Simulation summary

Ni (Im-3m) was studied in GGA-PBE, where its density equals 8.885 g/cm³, its mean distance to the nearest neighbour equals 2.424 Å, its lattice constant a equals 2.799 Å and its shortest distance from Ni to another atom equals 2.424 Å. Experimentally, Ni (Im-3m) has a = 2.82 Å (film, 3.5 nm, grazing-angle XRD). Experimentally, Ni (fcc, Fm-3m) has a density of 8.9 g/cm³ (298 K).
Within GGA-PBEsol, MgHgBe3S5 (R3m, rhombohedral) is found to have a density of 3.864 g/cm³, a mean distance to the nearest neighbour of 2.161 Å, a lattice constant a of 3.640 Å, a lattice constant c of 46.31 Å and a mean distance from the Be site to its 4 nearest neighbours of 2.165 Å.